Calculated properties

Task: estimate the r2SCAN result for the (111̄) monoclinic Cu₂HgGeTeSe₃ surface (Cm, no. 8).
Answer: surface formation energy 0.37 J/m^2

Q: What does r2SCAN give for orthorhombic Li₂HfO₃ (Cmmm, no. 65)?
A: The E_form is -3.00 eV/atom.
When Li2HfO3 (monoclinic, C2/c) is measured, the formation enthalpy is -1774 kJ/mol, or -3.0644 eV/atom (298 K).

Q: What does r2SCAN+U, with HSE06's ε∞ give for monoclinic FeTiO₃ (Cc, no. 9)?
A: The highest Γ-point phonon frequency including LO–TO splitting is 803 1/cm.

Task: estimate the r2SCAN+rVV10 result for Sr5As3Cl (P63/mcm).
Answer: G 23 GPa and tensile modulus 58 GPa

Q: What does r2SCAN with the coupling to phonons give for rhombohedral HfZrN₂ (R3̄m, no. 166)?
A: The Sommerfeld constant γ from r2SCAN is 5.47 mJ/(mol K²).

Q: What does r2SCAN+rVV10 give for orthorhombic Li₄SnSe₄ (Pnma, no. 62)?
A: The K_0 is 30 GPa.

Q: What does HSE06 give for orthorhombic BiSbTe (Pnma, no. 62) (remark: without spin-orbit coupling)?
A: The theoretical electronic band gap is 0.26 eV.

Q: What does r2SCAN+U give for the (110) tetragonal NiNb₂O₆ surface (P4₂/mnm, no. 136)?
A: The valence band maximum below the vacuum level is 7.00 eV.

Task: estimate the DD-RSH-CAM with spin-orbit coupling result for tetragonal MgCdSe₂ (P4̄m2, no. 115).
Answer: theoretical electronic band gap 3.07 eV

Task: estimate the HSE06 result for monoclinic CsNbOBr₄ (C2, no. 5).
Answer: E_form -1.65 eV/atom

Task: estimate the HSE06 result for tetragonal BaCu₂O₂ (I4₁/amd, no. 141).
Answer: theoretical minimum direct energy gap 2.60 eV and theoretical SOC-corrected band gap 2.57 eV

Q: What does derived from AMSET without the carriers' screening of phonons (r2SCAN's bands fitted to HSE06's, with spin-orbit coupling), and from the phonons' Boltzmann equation (r2SCAN) give for orthorhombic TiGeO₄ (Cmmm, no. 65)?
A: The p-type zT_max at 900 K with κ_lat extrapolated from 300 K is 0.0408.

Q: What does r2SCAN+rVV10 give for rhombohedral PdPtTe₃ (R3̄m, no. 166)?
A: The K_0 is 64 GPa.

Q: What does r2SCAN give for the (021) surface of CaBi2 (Cmcm)?
A: The surface formation energy is 0.43 J/m^2.

Q: What does perturbation theory (r2SCAN) give for monoclinic Be₂Sn₂As₃P (C2, no. 5)?
A: The high-frequency dielectric constant used as input to AMSET is 11.0.

Task: estimate the HSE06 result for Ba2WO5 (Pnma).
Answer: theoretical minimum direct energy gap 4.42 eV, mass density 7.28 g/cm3 and energy relative to competing phases -21 meV per atom
Measurements on it find a band gap of 3.9 eV (powder, UV-vis diffuse reflectance).

Task: estimate the the free ion's multiplets result for orthorhombic SmAlO₃.
Answer: effective magnetic moment of the free f ion at 300 K 1.6 μ_B

Task: estimate the r2SCAN result for orthorhombic ZrTi₂N (Cmmm, no. 65).
Answer: K_0 148 GPa

Task: estimate the HSE06 result for rhombohedral Pb₂HfZrO₆ (R3, no. 146) (carriers: holes).
Answer: smallest principal hole effective mass (HSE06) 0.89 m_0, m_h* in the heaviest direction (HSE06) 0.90 m_0, assured DOS mass m_d* for holes from HSE06 2.24 m_0, HSE06 hole complexity factor 3.9, assured HSE06 complexity factor for holes 3.9 and minimum same-k energy spacing between the topmost valence band and the next near the valence band maximum in HSE06 0.59 eV

Q: What does r2SCAN give for rhombohedral Mg₃MoO₆ (R3, no. 146)?
A: The theoretical electronic band gap is 2.82 eV.

Task: estimate the G₀W₀@r2SCAN (with r2SCAN's spin-orbit coupling added) result for scheelite-type AgTcO₄.
Answer: theoretical direct QP gap (G₀W₀+SOC) 3.13 eV and theoretical G0W0+SOC direct–fundamental gap difference 0.15 eV

Task: estimate the DD-r2SCANH with spin-orbit coupling result for monoclinic Mg₂HgTe₃ (Cc, no. 9).
Answer: lowest direct band-to-band transition energy minus band gap in DD-r2SCANH 0.00 eV

Task: estimate the r2SCAN with the coupling to phonons result for Mo6ZnSi (Pm-3).
Answer: r2SCAN electronic specific heat coefficient γ, including any spin-orbit correction 10.86 mJ/(mol K²)

Task: estimate the r2SCAN result for tetragonal Ce₇ZrO₁₆ (P4/mmm, no. 123).
Answer: K_0 198 GPa

Q: What does r2SCAN+rVV10 give for LiPrIn2 (Fm-3m)?
A: The mass density is 6.27 g/cm3, the energy relative to competing phases is 74 meV per atom and the electronic density of states at the Fermi level N(E_F) is 0.28 per eV per atom.

Task: estimate the linear response in PBEsol result for tetragonal Li₂Ag₇Ga₃ (I4/mmm, no. 139).
Answer: electron-phonon mass enhancement parameter λ 0.49

Task: estimate the r2SCAN result for monoclinic Y₄O₄S₃ (Cm, no. 8).
Answer: theoretical Kane energy parameter of the lowest vertical band-to-band transition 6.34 eV

Task: estimate the r2SCAN result for rhombohedral ZnBe₃Se₄ (R3m, no. 160).
Answer: mass density 4.57 g/cm3, energy relative to competing phases 33 meV per atom and crystal binding energy relative to isolated atoms 3.76 eV/atom

Q: What does Boltzmann equation in r2SCAN give for cubic Zn₂Ge₃O₈ (P4₃32, no. 212)?
A: The r2SCAN BTE coherent share of κ_lat at 300 K is 4.66 %, the κ_ph anisotropy ratio (max/min, 300 K, r2SCAN-BTE) is 1.00, the lattice thermal conductivity along the least conductive direction at 300 K (r2SCAN) is 10.96 W m-1 K-1, the mean relative spectral width of the phonon modes at 300 K from Boltzmann transport theory at the r²SCAN level is 1.44 % and the isotropic average of the lattice thermal conductivity tensor at 300 K (Boltzmann transport, r2SCAN meta-GGA) is 10.96 W m-1 K-1.

Task: estimate the r2SCAN result for Dy5Hg2Bi (I4/mcm).
Answer: mass density 10.62 g/cm3, energy relative to competing phases 13 meV per atom and electronic density of states at the Fermi level N(E_F) 0.54 per eV per atom

Q: What does r2SCAN+U give for CrGeO4 (C2/m)?
A: The K_0 is 240 GPa.

Task: estimate the r2SCAN result for rhombohedral CaGeTe₂ (R3̄m, no. 166).
Answer: ε_∞ (r2SCAN) 12.05